DFT results

With SevenNet-0 (machine-learned potential), we obtain for a neutral Zn vacancy in Zr2MnZn intermetallic [P4/mmm, #123] (32-atom cell, μ_i = μ_i(pure element)) a formation energy of 1.6 eV.

Calculations on Ta substituting for Zr (8-fold site) in Zr5Pb3Te [P63/mcm] (1 in 20) with HSE06 yield a density of states within about 0.4 eV of the Fermi level of 0.386 states/eV per atom.

In experiments on MnRhAs (hexagonal Fe2P-type, P-62m), the ordered moment is 3.55 μB (for Mn, 6 K, neutron diffraction). With HSE06, we obtain for manganese rhodium arsenide (MnRhAs) [P6_3mc, #186] a density of states within about 0.2 eV of the Fermi level of 0.306 states/eV per atom, a spin polarisation near the Fermi level of 13.34 % and a largest spin moment on one atom of 4.106 μB.

With r²SCAN, we obtain for an In dopant on a Cd site (site 2 of 5) in cadmium zinc sulfide (Cd7ZnS8) [Amm2, #38] (1 in every 14 substituted) a lattice constant a of 4.119 Å, a lattice constant b of 8.261 Å, a lattice constant c of 23.37 Å, a mean distance from the doped site to its 4 nearest neighbours of 2.555 Å and a change in volume per atom of 1.113 %.

With HSE06, we obtain for chalcopyrite MgGeAs2 a calculated widest gap near the Fermi level of 1.522 eV and a calculated gap between filled and empty levels of 1.522 eV.

Calculations on a Pt dopant on an Al site in rhombohedral AlBiO3 [R3c, #161] (1 in every 8 substituted) with HSE06 (remark: doubtful: it includes the strain energy of another functional's geometry) yield a substitution energy of 8.9 eV.

With Stillinger-Weber (force field), we obtain for cadmium zinc telluride (Cd3ZnTe4) [I-42m, #121] a bulk modulus of 45 GPa.

With HSEsol, we obtain for La3PSe2 [Immm, #71] a density of states within about 0.2 eV of the Fermi level of 0.360 states/eV per atom.

With SevenNet-0 (machine-learned potential), we obtain for PtAuGa2 intermetallic [Pmc2_1, #26] (remark: doubtful: it relaxed to a cell whose proportions differ from the given one's by over 8%) a volume of 18 Å³/atom.

With r2SCAN+SOC, we obtain for a substitutional Ta atom in Al [Fm-3m, #225] (with 6.25% tantalum) a density of states within about 0.4 eV of the Fermi level of 0.417 states/eV per atom.

With PBEsol, we obtain for a thin (010)-oriented layer of CaPtGa2 intermetallic (approximately 10 Å thick) a lattice constant a of 4.261 Å, a lattice constant b of 6.924 Å, a mean distance to the nearest neighbour of 2.661 Å and a height between the outermost atoms of 8.453 Å.

Calculations on the (010) facet of lanthanum ruthenium iron silicide (La2RuFeSi4) [Amm2, #38] (film thickness 8.4 Å) with PBEsol yield a magnetic moment of 0.1 μB/atom.

Calculations on Sc5In4Ga intermetallic [P4/mmm, #123] with r²SCAN yield a lattice constant a of 3.199 Å and a lattice constant c of 21.04 Å.

Calculations on the (010) facet of double perovskite ZrLa2MgO6 (film thickness 8.6 Å) with TM (remark: doubtful: it includes the strain energy of another functional's geometry) yield a surface energy of 1.4 J/m2.

Calculations on the (001) facet of barium indium germanide (Ba3In2Ge4) [C2/m, #12] (film thickness 17.4 Å) with PET-OMat-S (machine-learned potential) yield a surface energy of 0.4 J/m2.

Calculations on MoWSSe3 [P2/m, #10] with HSE06+D3 yield a calculated band gap of 1.4 eV.